| Crystal | Space group | Case | Theory | Remark | Result | expt. |
|---|---|---|---|---|---|---|
| MgN4Zr3 | I4/mmm | - | r²SCAN | - | volume per atom 12 Å³ per atom | - |
| AlTi4Ge2AsO16 | Pmma | (001) surface | HSE06, as a correction to r2SCAN+rVV10 | - | IP (HSE06) 8.75 eV; HSE06 electron affinity of the most stable surface 5.96 eV | - |
| AlGaMgO4 | Imma | H_i defect | r²SCAN | - | H–host binding energy for a single guest atom -3.12 eV; ΔV_rel(H_i) 2.9 Å³; change in total magnetic moment of the cell on adding one H atom 1 μB | - |
| Bi3In3Se8 | R-3m | - | r2SCAN+rVV10 | with most of the surface rearranged | elongation of the Wulff shape 1; equilibrium crystal shape (ECS) flatness 1.26; surface area fraction of the dominant form on the equilibrium crystal shape 43 %; weighted surface energy of the Wulff shape 0.29 J/m2; E_f of a 5 nm nanoparticle -0.389 eV/atom; Wulff shape sphericity Ψ 0.92 | - |
| LiBiO2(OH)2 | C2/c | (110) surface | r2SCAN+rVV10 | - | surface energy 0.6 J/m2 | - |
| GeMg10Te12 | P3 | - | r2SCAN+rVV10 | - | total magnetic moment per atom 0.0 μB per atom | - |
| 2H-NbSe2 | - | (0001)-oriented surface | r²SCAN | - | surface energy 0.1 J/m2 | - |
| CuLiO28Rb2Ta8Y4 | C2 | - | HSE | - | computed Eg^dir 3.26 eV; computed Eg (with SOC) 3.21 eV; volumetric mass density 6.69 g/cm^3; formation energy with respect to competing phases 53 meV atom⁻¹ | - |
| InN | P42/mnm | - | HSE | - | computed Eg^dir 0.78 eV | InN (P63mc): band gap 0.7 eV (approximate) |
| Na3Se4V | Pnma | - | r2SCAN+rVV10 | - | volume per atom 25 Å³ per atom | - |
| GaNi4Si7 | P-43m | - | LDA | - | volumetric mass density 5.42 g/cm^3; formation energy with respect to competing phases -9 meV atom⁻¹; density of states at the Fermi level 0.23 per eV per atom | - |
| Ca2SeS | R-3m | - | r2SCAN+rVV10 | - | ΔEf -2.4 eV/atom | - |
| Cs2Pd3 | R-3m | - | r²SCAN | - | total magnetic moment per atom 0.0 μB per atom | - |
| AlB6Co6Ga | Cmcm | - | r²SCAN | the magnetic order is undecided | total magnetic moment per atom 0.0 μB per atom | - |
| In2Se3 | Cm | - | the study of doping limits (r2SCAN+rVV10, against HSE06's band edges) | - | p-type pinning energy relative to the VBM 0.39 eV; n-type doping limit below the conduction band minimum -0.48 eV | - |
| AsGe8Sb2Te5Zr8 | P4mm | - | r²SCAN | - | ΔEf -0.8 eV/atom | - |
| ThCu4Au | F-43m | (100) surface | r²SCAN | - | surface energy 1.6 J/m2 | - |
| Co8Ge | Pmmn | - | r²SCAN | - | shear elastic modulus 81 GPa; modulus of elasticity in tension 211 GPa | - |
| C17RbSc22 | P-1 | - | r²SCAN | - | volume per atom 16 Å³ per atom | - |
| Cu2NaO4 | P2/c | - | r²SCAN | - | shear elastic modulus 32 GPa; modulus of elasticity in tension 82 GPa | - |
| Cu3Sn | P4/nmm | - | r²SCAN | - | total magnetic moment per atom 0.0 μB per atom | - |
| Ag2Cl6Te | R-3 | - | G0W0@r2SCAN (with r2SCAN's spin-orbit coupling added) | - | computed min. direct gap (G0W0, incl. SOC) 4.02 eV; lowest direct bandgap relative to the fundamental bandgap (one-shot GW with spin-orbit interaction) 0.18 eV | - |
| Mg31S8SnTe24 | Cm | - | HSEsol | - | volume per atom 30 Å³ per atom | - |
| Ba3InAs3 | Pnma | - | r²SCAN | - | volumetric mass density 5.24 g/cm^3; formation energy with respect to competing phases -38 meV atom⁻¹; E_coh per atom 3.67 eV/atom | - |
| Ba3Ga2O12Sb2Sr | R3m | - | evGW0 from r2SCAN | - | lowest direct quasiparticle bandgap at the evGW₀ level 4.65 eV | - |
| CoTe3 | Im-3 | - | r²SCAN | - | volume per atom 27 Å³ per atom | - |
| CsHf2Ir8Sb2 | P4/mmm | - | r²SCAN | - | weighted surface energy of the Wulff shape 0.63 J/m2; surface area fraction of the dominant form on the equilibrium crystal shape 75 %; equilibrium crystal shape (ECS) flatness 5.72; elongation of the Wulff shape 1; Wulff shape sphericity Ψ 0.58; E_f of a 5 nm nanoparticle -0.477 eV/atom | - |
| PdSn2 | Cmce | - | r²SCAN | - | ΔEf -0.3 eV/atom | PdSn2 (I41/acd): formation enthalpy -150 kJ/mol, or -0.518 eV per atom (at 300 K, by direct drop calorimetry) |
| N16Nb3Zr13 | P-6m2 | - | r²SCAN | - | volume per atom 12 Å³ per atom | - |
| GaO | Pbca | neutral V_Ga defect | r²SCAN | - | ΔM_tot per vacancy 0.00 μB | - |
| Lu2Ru2Sn | C2/c | - | r²SCAN | - | volumetric mass density 10.86 g/cm^3; formation energy with respect to competing phases 59 meV atom⁻¹; E_coh per atom 5.42 eV/atom; density of states at the Fermi level 0.26 per eV per atom | - |
| C3Ta2Ti | P-3m1 | (11-20)-oriented surface, slab: large | learned potential, on a structure that it relaxed and DFT didn't | - | E_ads(H) from an ML potential on its own relaxed geometry without DFT relaxation -0.98 eV | - |